r2SCAN run on OsScP [P-62m, no. 189] finished: atomic volume = 14.9 Å3/atom
r2SCAN run on CaMgZnN2 [P3m1] finished: atomic volume = 12.6 Å3/atom
r2SCAN+rVV10 run on Y3LiSiS7 [P6_3, no. 173] finished: atomic volume = 19.7 Å3/atom
r2SCAN run on rhombohedral AlF3 finished: atomic volume = 10.7 Å3/atom; vs experiment: volume = 10.92 Å³/atom (diffraction)
r2SCAN+rVV10 run on Rb2TeI6 [Fm-3m, no. 225] finished: atomic volume = 43.1 Å3/atom
r2SCAN+D4 run on Sb2OS2 [P2_1/m, no. 11] finished: atomic volume = 21.3 Å3/atom; vs experiment: Sb2OS2 (P-1): volume = 21.36 Å³/atom (diffraction)
r2SCAN+rVV10 run on Cu4KP2 [Cmmm, no. 65] finished: atomic volume = 17.0 Å3/atom
r2SCAN+rVV10 run on Cs4Te2Se3S [Pc, no. 7] finished: atomic volume = 37.8 Å3/atom
r2SCAN run on BaPH [R3m] finished: atomic volume = 24.9 Å3/atom
r2SCAN run on V3Th2KO12 [Fddd, no. 70] finished: atomic volume = 15.0 Å3/atom
r2SCAN+rVV10 run on HfMgTl2Se4 [C2/c, no. 15] finished: atomic volume = 25.6 Å3/atom
r2SCAN run on Nb3Pb2CsO10 [P4/mmm, no. 123] finished: atomic volume = 15.1 Å3/atom
HSE06 run on LuOCl [P4/nmm] finished: atomic volume = 18.7 Å3/atom
r2SCAN run on Ir7Tc2C [P3m1, no. 156] finished: atomic volume = 13.3 Å3/atom
r2SCAN+rVV10 run on Ti2ZrO6 [P-31m, no. 162] finished: atomic volume = 11.0 Å3/atom
r2SCAN+rVV10 run on LaB3O6 [C2/c] finished: atomic volume = 10.4 Å3/atom; vs experiment: volume = 10.60 Å³/atom (diffraction)
r2SCAN run on NbOBr2 [C2, no. 5] finished: atomic volume = 24.1 Å3/atom
r2SCAN+rVV10 run on SnK2H2S3 [Cm, no. 8] finished: atomic volume = 22.8 Å3/atom
r2SCAN run on KNaTeO3 [P-3] finished: atomic volume = 17.2 Å3/atom
r2SCAN run on LiAlSe2O6 [P3, no. 143] finished: atomic volume = 12.5 Å3/atom
r2SCAN+rVV10 run on HgNb3Ti [I4mm, no. 107] finished: atomic volume = 18.0 Å3/atom
r2SCAN+rVV10 run on GaSe [C2/m, no. 12] finished: atomic volume = 26.2 Å3/atom; vs experiment: GaSe (P63/mmc): volume = 24.13 Å³/atom (diffraction)
r2SCAN run on NpBa2LiO6 [Fm-3m, no. 225] finished: atomic volume = 14.7 Å3/atom
r2SCAN run on RhBaH2 [P4/mmm, no. 123] finished: atomic volume = 14.6 Å3/atom
r2SCAN+rVV10 run on CuNH2 [P2_1/m, no. 11] finished: atomic volume = 9.7 Å3/atom
r2SCAN run on Os3Ti2Hf [P4/mmm, no. 123] finished: atomic volume = 15.5 Å3/atom
r2SCAN+rVV10 run on TaIn3F6 [P-31m, no. 162] finished: atomic volume = 19.3 Å3/atom
r2SCAN run on TlNdS2 [Fd-3m] finished: atomic volume = 27.9 Å3/atom
r2SCAN run on Tc2PaSb [Fm-3m, no. 225] finished: atomic volume = 18.7 Å3/atom
HSE06 run on Hg2SnSe4 [Pmn21] finished: atomic volume = 30.0 Å3/atom; vs experiment: Hg2SnSe4 (I-4): volume = 27.55 Å³/atom (diffraction)
r2SCAN run on SnNi3N [Pm-3m, no. 221] finished: atomic volume = 11.6 Å3/atom
r2SCAN+rVV10 run on AuLi4NaO4 [C2/m, no. 12] finished: atomic volume = 10.7 Å3/atom